Computed values

When ZnHgPb$_6$Se$_8$ (P2/m, No. 10) (-2.4% biaxial strain in the (001) plane) is calculated with GGA-PBE, the volume is 28.5 Å³/atom.
When RuNiAl2 (P4/mmm) (-3% biaxial strain in the (001) plane) is calculated with GGA-PBE, the lowest optical phonon at the zone centre (negative if imaginary) is 177.3 cm⁻¹.
When ZrTiO$_4$ (P4/nbm, No. 125) is calculated with GGA-PBE, the calculated band gap is 2.88 eV. Experiment gives ZrTiO4 (alloy, Pbcn) a band gap of 3.65 eV (diffuse reflectance at room temperature).
When SnTiSe4 (P-3m1) is calculated with PBE+D3(BJ), the elastic constant C33 is 40.27 GPa, the elastic constant C44 is 10.83 GPa and the Poisson's ratio (Hill average) is 0.260.
We ran GGA-PBE on A15 Ti3Ir (Pm-3n) (-0.8% uniaxial strain along [111]) (remark: without LO-TO splitting) and found that its top optical phonon is 319 cm-1.
When Nb$_2$NPO (P2/m, No. 10) is calculated with PET-OMAD-S (machine-learned potential), the shear modulus (Hill average) is 46.70 GPa and the Young's modulus (Hill average) is 126.8 GPa.
When NiPSe$_3$ (R3, No. 146) (-1.5% biaxial strain in the (0001) plane) is calculated with TASK, the largest spin moment on one atom is 1.373 μB.
We ran MACE-MPA-0 (machine-learned potential) on Hg$_3$ZnSeTe$_3$ (P4/mmm, No. 123) (remark: without LO-TO splitting) and found that its top optical phonon is 121 cm-1.
We ran PET-OMAD-S (machine-learned potential) on Nb$_2$TaC$_3$ (Immm, No. 71) (+1% biaxial strain in the (001) plane) (remark: without LO-TO splitting) and found that its top optical phonon is 635 cm-1.
We ran MACE-MPA-0 (machine-learned potential) on ZnMg$_4$Se$_5$ (I4/m, No. 87) and found that its shear modulus (Hill average) is 40.17 GPa, its Young's modulus (Hill average) is 99.50 GPa, its elastic constant C11 is 114.3 GPa, its elastic constant C12 is 37.15 GPa, its elastic constant C13 is 37.81 GPa and its elastic constant C33 is 116.7 GPa.
When Nb$_3$TaN$_4$ (P-6m2, No. 187) is calculated with PET-MAD-S 1.6 (machine-learned potential), the volume is 10.7 Å³/atom.
When tetragonal Nb$_5$Ge$_3$ is calculated with GGA-PBE, the volume is 16.8 Å³/atom.
We ran rev-vdW-DF2 on tetragonal WSi2 (I4/mmm) (-2% uniaxial strain along [100]) and found that its volume is 13.5 Å³/atom. Experiment gives unstrained WSi2 (I4/mmm) a volume of 13.48 Å³/atom (diffraction).
We ran GGA-PBEsol on W$_3$Hf$_2$N$_5$ (R-3m, No. 166) and found that its density is 15.41 g/cm³, its mean distance to the nearest neighbour is 2.183 Å, its lattice constant a is 3.206 Å, its lattice constant c is 35.54 Å and its mean distance from the W site to its 6 nearest neighbours is 2.164 Å.
When Pt$_6$MoNb (P-6m2, No. 187) is calculated with rev-vdW-DF2, the volume is 15.6 Å³/atom.
We ran GGA-PBE on ZrS (P4/nmm) (-1% biaxial strain in the (100) plane) and found that its volume is 17.8 Å³/atom. In the lab, unstrained ZrS (P4/nmm) shows a volume of 19.88 Å³/atom (diffraction).
When AlGa$_2$InS$_6$ (R3, No. 146) is calculated with GGA-PBE, the energy of formation is -0.67 eV/atom.
When cubic TiSrO$_3$ (+3% uniaxial strain along [111]) is calculated with GGA-PBEsol, the calculated band gap is 1.75 eV. Measurements on unstrained TiSrO3 (Pm-3m) find a band gap of 3.2 eV (bulk).
We ran PET-MAD-S 1.6 (machine-learned potential) on Mo$_3$Nb$_2$HfN$_6$ (P3m1, No. 156) and found that its bulk modulus is 295 GPa.
When LiNaCl$_2$ (P4/mmm, No. 123) is calculated with GGA-PBE, the elastic constant C33 is 50.83 GPa, the elastic constant C44 is 16.08 GPa, the Poisson's ratio (Hill average) is 0.244, the longitudinal speed of sound in a polycrystal is 4.904 km/s, the transverse speed of sound in a polycrystal is 2.854 km/s and the elastic Debye temperature is 345.2 K.
When L12 Ni$_3$Fe (Pm-3m, No. 221) is calculated with r²SCAN, the bulk modulus is 213 GPa.
We ran r²SCAN on rocksalt TiN (-0.5% uniaxial strain along [110]) and found that its calculated band gap is 0.00 eV. In experiments on unstrained TiN (rock-salt (B1), Fm-3m), the band gap is 0 eV (a metal, no gap).
We ran DFT-LDA on GaBi$_2$ScO$_6$ (R-3, No. 148) and found that its mean electron mass is 0.45 m_e.
We ran MACE-MPA-0+D3(BJ) (machine-learned potential) on SnSiO$_4$ (Cmmm, No. 65) and found that its lowest optical phonon at the zone centre (negative if imaginary) is 135.3 cm⁻¹.
When LuCs$_3$F$_3$Br$_3$ (R3m, No. 160) (at 1 GPa) is calculated with GGA-PBEsol, the calculated band gap is 4.19 eV.
When Zn$_2$K (Fd-3m, No. 227) is calculated with r²SCAN, the density is 4.000 g/cm³, the mean distance to the nearest neighbour is 3.089 Å, the lattice constant a is 8.262 Å and the mean distance from the Zn site to its 6 nearest neighbours is 2.921 Å.
When GaIn$_2$P$_3$ (Imm2, No. 44) is calculated with GGA-PBEsol, the lattice constant a is 4.042 Å, the lattice constant b is 12.15 Å, the lattice constant c is 5.743 Å, the density is 4.619 g/cm³, the mean distance to the nearest neighbour is 2.420 Å and the shortest distance from In to its first shell of neighbours is 2.528 Å.
When Co3Cu5 (P2/m) is calculated with GGA-PBE, the net moment is 0.64 μB/atom.
We ran r²SCAN on Hf$_2$SnSrO$_6$ (P4/mmm, No. 123) and found that its volume is 13.8 Å³/atom.
We ran DFT-LDA on Mg2P2O7 (C2/m) (on the lattice of Mg2As2O7) (remark: doubtful) and found that its hole mass (harmonic mean over directions) is 2.497 m_e.
When SnHfSr$_2$O$_6$ (Fm-3m, No. 225) is calculated with GGA-PBEsol, the density is 6.960 g/cm³, the mean distance to the nearest neighbour is 2.208 Å, the lattice constant a is 8.155 Å and the mean distance from the Hf site to its 6 nearest neighbours is 2.039 Å.
When SnGe$_2$SiO$_8$ (Imm2, No. 44) (+3% biaxial strain in the (100) plane) is calculated with GGA-PBEsol, the energy relative to the unstrained cell is 28.99 meV/atom and the mean in-plane stress, positive in tension is 15.22 GPa.